First-principles data

Compound  Space group  System  Functional  Remark  Result  lab value
Ga3AlAs3Sb  R3m  -  HSE06  -  cell length a 4.095 Å; cell parameter along the c axis 40.22 Å; density 4.970 g/cm3; mean nearest-neighbour distance 2.478 Å; shortest Al nearest-neighbour distance 2.488 Å; longest Al–neighbour distance in the first coordination sphere 2.663 Å  -
CoPdZrSi2  C2  -  PET-OMat-S (machine-learned potential)  -  G_H 69.28 GPa; polycrystalline Young's modulus (Hill) 182.1 GPa; largest normal-mode wavenumber at the simulation cell's Brillouin-zone center 515.4 1/cm; relative energy vs. I-4m2 ordering -19.99 meV atom⁻¹; VRH Poisson's ratio 0.314; v_L (polycrystal) 6.035 km/s  -
monoclinic Hf2S3Se  No. 8  -  CAM-B3LYP  -  theoretical minimum direct band gap 4.527 eV  -
tetragonal Br2Ca3ClP  No. 123  in the unit cell of Ca3AsClBr2  HSE06  -  theoretical band gap E_g 2.67 eV  -
monoclinic Fe7Ni  No. 10  -  HSE12s  -  density of states within about 0.2 eV of the Fermi energy 0.369 states/eV per atom; degree of spin polarisation around E_F -42.53 %; maximum local spin moment 3.074 Bohr magnetons  -
C8H7ClO2Ru  P-1  at 2 GPa  HSE06+D3  -  cell length a 6.386 Å; b-axis length 7.318 Å; cell parameter along the c axis 9.095 Å; density 2.285 g/cm3; mean nearest-neighbour distance 1.222 Å; shortest C nearest-neighbour distance 1.075 Å  -
trigonal Ba3NbO9SrTa  No. 156  +2% equibiaxial strain in (0001)  HSE06  -  cell length a 6.057 Å; cell parameter along the c axis 7.484 Å; density 6.408 g/cm3; mean nearest-neighbour distance 2.173 Å; shortest Ba nearest-neighbour distance 2.858 Å; longest Ba–neighbour distance in the first coordination sphere 3.032 Å  -
orthorhombic Co6CuTi5  No. 71  -  EAM (force field)  doubtful: it relaxed to a cell whose proportions differ from the given one's by over 8%  G_H 41.62 GPa; polycrystalline Young's modulus (Hill) 113.7 GPa; VRH Poisson's ratio 0.366; v_L (polycrystal) 5.454 km/s; shear sound speed (polycrystalline) 2.510 km/s; Debye temperature from elastic constants 351.4 K  -
monoclinic PSb  No. 12  under an applied pressure of 1 GPa  PET-OMat-S (machine-learned potential)  -  atomic volume 27.1 A^3/atom  -
W2Co3Ni3  R32  -  SCAN  -  theoretical band gap E_g 0.00 eV  -
cubic O6Sr2TaZr  No. 225  -  HSE06  -  density of states within about 0.2 eV of the Fermi energy 0.176 states/eV per atom  -
hexagonal Al3AuGe2In3  No. 189  +2.4% equibiaxial strain in (10-10)  r²SCAN  doubtful  ΔE vs. the undeformed cell 8.058 meV atom⁻¹  -
monoclinic C2Hf3Zr  No. 6  -  r²SCAN  -  shortest Zr nearest-neighbour distance 2.307 Å; longest Zr–neighbour distance in the first coordination sphere 2.317 Å  -
tetragonal LiO2Yb  No. 141  -  HSE06  4f levels left out  theoretical minimum direct band gap 6.276 eV  -
tetragonal CuFeS2  No. 82  -  r²SCAN  -  theoretical minimum direct band gap 0.657 eV  CuFeS2 (I-42d): smallest direct gap = 0.76 eV (film, spectroscopic ellipsometry)
hexagonal N2Sc3Y  No. 194  under an applied pressure of 8 GPa  PET-OMat-S (machine-learned potential)  -  atomic volume 15.7 A^3/atom  -
tetragonal IrLi2Mg  No. 139  -  LDA  -  second-order elastic constant C11 96.03 GPa; second-order elastic constant C12 114.7 GPa; second-order elastic constant C13 61.58 GPa; second-order elastic constant C33 61.02 GPa; second-order elastic constant C44 46.73 GPa  -
Sc3P2Bi  P63/mmc  -3% uniaxial strain along [0001]  PBEsol  -  atomic volume 20.2 A^3/atom  -
tetragonal Fe5GeV4  No. 123  -  r²SCAN  doubtful  cell length a 2.958 Å; cell parameter along the c axis 14.33 Å; density 7.355 g/cm3; mean nearest-neighbour distance 2.515 Å  -
CdHgZn2S4  I-42m  +2% uniaxial strain along [001], other dimensions held  PBEsol  -  ΔE vs. the undeformed cell 2.299 meV atom⁻¹; uniaxial stress (tension positive) 1.820 GPa  -
cubic WZn12  No. 204  -  HSE12s  -  theoretical band gap E_g 0.00 eV  -
orthorhombic Pb2S3TeZn2  No. 38  under an applied pressure of 2 GPa  SCAN0  -  theoretical band gap E_g 1.50 eV  -
Na6Si2O7  P2/c  -  PBEsol  -  formation energy -2.20 eV atom⁻¹  Na6Si2O7 (phase not stated): formation enthalpy = -3583 kJ/mol (298 K)
Si4H8N2S2  C2/c  -  r2SCAN+rVV10  -  average electron effective mass 1.19 m_e  -
orthorhombic HfO3Sr  No. 63  uniaxially strained by -2% along [100]  r²SCAN  -  hole effective mass (harmonic mean over directions) 2.379 m_e; ΔE vs. the undeformed cell 2.107 meV atom⁻¹; uniaxial stress (tension positive) -1.657 GPa  -
cubic I6K2PbSr  No. 225  -  MS-B86bl  -  theoretical minimum direct band gap 3.421 eV  -
monoclinic S2SeSnTeV  No. 8  -  rVV10  -  density of states within about 0.4 eV of the Fermi energy 0.612 states/eV per atom; degree of spin polarisation around E_F 30.06 %; maximum local spin moment 0.994 Bohr magnetons  -
monoclinic Nb2S5  No. 12  -  LDA  doubtful: it includes the strain energy of another functional's geometry  formation energy -0.87 eV atom⁻¹  -
tetragonal Cs3FO4Te  No. 140  -  r²SCAN  -  bulk modulus B_0 24 GPa  -
tetragonal Cu2Ru3Ti2W  No. 99  -  PBEsol  without LO-TO splitting  ω_max(Γ) 342 1/cm  -
tetragonal Cu2NiSn  No. 123  -  HSE06  -  lowest ω_opt(Γ) (< 0 if imaginary) 116.8 1/cm  -
orthorhombic CNb3Sn  No. 63  +3% equibiaxial strain in (100)  PET-OMat-S (machine-learned potential)  -  ΔE vs. the undeformed cell 18.35 meV atom⁻¹; average in-plane normal stress (+ tensile, − compressive) 4.788 GPa  -